1. Na<sub>2</sub>O<sub>12</sub>SrV<sub>4</sub> [#125], -1.5% [110] uniaxial strain: PBEsol volume 14.6 Å³/atom [observed: unstrained Na2O12SrV4 (P4/nbm): volume 14.77 Å³/atom (diffraction)]
2. La<sub>2</sub>OSe<sub>2</sub> [#62]: PBEsol density 6.130 g/cm³, mean distance to the nearest neighbour 2.602 Å, lattice constant a 16.22 Å, lattice constant b 4.144 Å, lattice constant c 7.281 Å, mean distance from the La site to its first shell of neighbours 2.396 Å
3. CCrNNb [#160]: PET-OMat-S (machine-learned potential) (remark: without LO-TO splitting) highest zone-center phonon 645 cm-1
4. AsGaMg<sub>3</sub> [#221]: r2SCAN Poisson's ratio (Hill average) 0.301, longitudinal speed of sound in a polycrystal 4.853 km/s, transverse speed of sound in a polycrystal 2.591 km/s, elastic Debye temperature 297.0 K
5. rutile-type O<sub>2</sub>Zr: PBE (remark: doubtful) electron effective mass 0.81 m_e
6. GePd<sub>2</sub>Si [#26]: MACE-MPA-0 (machine-learned potential) shear modulus (Hill average) 49.78 GPa, Young's modulus (Hill average) 131.6 GPa, Poisson's ratio (Hill average) 0.322, longitudinal speed of sound in a polycrystal 4.758 km/s, transverse speed of sound in a polycrystal 2.436 km/s, elastic Debye temperature 325.7 K
7. TaTi [#123]: PBEsol density of states within about 0.2 eV of the Fermi level 1.602 states/eV per atom
8. NaPSeTe [P3m1], at 1.5 GPa: HSE06@PBE theoretical smallest direct gap 0.275 eV
9. MnPt [#123], strained +1.5% in shear between [100] and [001]: RPBE magnetic moment 0.00 μB/atom
10. In4GaSb5 [Imm2]: PET-OMAD-S (machine-learned potential) lowest optical phonon at the zone centre (negative if imaginary) 33.90 cm⁻¹
11. Cd<sub>4</sub>Se<sub>3</sub>Te [#25], cell parameters taken from Hg<sub>4</sub>Se<sub>3</sub>Te: LDA shear modulus (Hill average) 16.47 GPa, Young's modulus (Hill average) 44.37 GPa, Poisson's ratio (Hill average) 0.347, longitudinal speed of sound in a polycrystal 3.503 km/s, transverse speed of sound in a polycrystal 1.696 km/s
12. Mg5Cd2O7 [C2/m], -1% biaxial strain in the (001) plane: PBEsol volume 10.4 Å³/atom
13. WTe2, sheet: PBEsol mean in-plane Young's modulus of the sheet 94.84 N/m
14. Co<sub>6</sub>Ga<sub>2</sub>Mn<sub>3</sub>Sn [#164], -3.6% [0001] uniaxial strain: PBEsol density of states within about 0.4 eV of the Fermi level 0.535 states/eV per atom, largest spin moment on one atom 2.827 μB, uniaxial stress, positive in tension -14.61 GPa
15. AgGaOS [P3m1], at 5 GPa: PBEsol change in volume -5.253 %
16. MgO<sub>2</sub>Pb, 2D form: PBEsol theoretical smallest direct gap 2.065 eV
17. 1T-VS2 [P-3m1], on the lattice of TiS2: rev-vdW-DF2 lowest optical phonon at the zone centre (negative if imaginary) -74.81 cm⁻¹
18. Nb3VC2 [P3m1]: r2SCAN+D3(BJ) (remark: doubtful: the cell is unstable against strain in DFT) elastic constant C44 70.24 GPa, Poisson's ratio (Hill average) 0.322, longitudinal speed of sound in a polycrystal 6.972 km/s, transverse speed of sound in a polycrystal 3.573 km/s, elastic Debye temperature 504.6 K
19. As<sub>3</sub>Mn<sub>4</sub>PPb<sub>4</sub> [#25]: PW91 density of states within about 0.4 eV of the Fermi level 0.677 states/eV per atom, largest spin moment on one atom 2.514 μB
20. AlSb [#194]: r2SCAN theoretical band gap 0.00 eV [observed: AlSb (zincblende, F-43m): band gap 1.65 eV]
21. CGeSi<sub>2</sub> [#160], +0.75% [11-20] uniaxial strain: PBE mean transverse strain -0.121 %
22. Al<sub>3</sub>Cu<sub>3</sub>MoNb [#6]: PET-MAD-S 1.6 (machine-learned potential) volume 14.2 Å³/atom
23. MoO<sub>8</sub>TaV [#8]: r2SCAN hole mass (harmonic mean over directions) 2.246 m_e
24. Al<sub>2</sub>In<sub>3</sub>P<sub>5</sub> [#119], (001) biaxial strain, ε = -2%: PBEsol hole mass (harmonic mean over directions) 0.232 m_e, energy relative to the unstrained cell 6.182 meV/atom, mean in-plane stress, positive in tension -2.157 GPa
25. AsNi<sub>2</sub>Si [#31]: PBE (remark: doubtful) density of states at the Fermi level 0.453 states/eV per atom
26. MnPtPdNi [Pmmm], +5.4% shear strain between [001] and [100]: PBEsol mean distance to the nearest neighbour 2.572 Å, shortest distance from Pd to its first shell of neighbours 2.572 Å, longest distance from Pd to its first shell of neighbours 2.715 Å
27. HfZrTi2NbN5 [Imm2]: PET-OMAD-S (machine-learned potential) volume 10.5 Å³/atom
28. NaO<sub>6</sub>SrV<sub>2</sub> [#123]: PBE+U volume 11.3 Å³/atom
29. Pb2CoWS6 [Fm-3m], at 8 GPa: LDA magnetic moment 0.07 μB/atom
30. O<sub>3</sub>V<sub>2</sub> [#206]: WC magnetic moment 0.80 μB/atom
31. CuGaN<sub>2</sub>Rb [#115]: LDA volume 16.6 Å³/atom
32. YLuO3 [P3m1], -1.5% biaxial strain in the (0001) plane: PBE lattice constant a 3.583 Å, lattice constant c 5.959 Å, density 7.816 g/cm³, mean distance to the nearest neighbour 2.237 Å, shortest distance from Lu to its first shell of neighbours 2.148 Å, longest distance from Lu to its first shell of neighbours 2.303 Å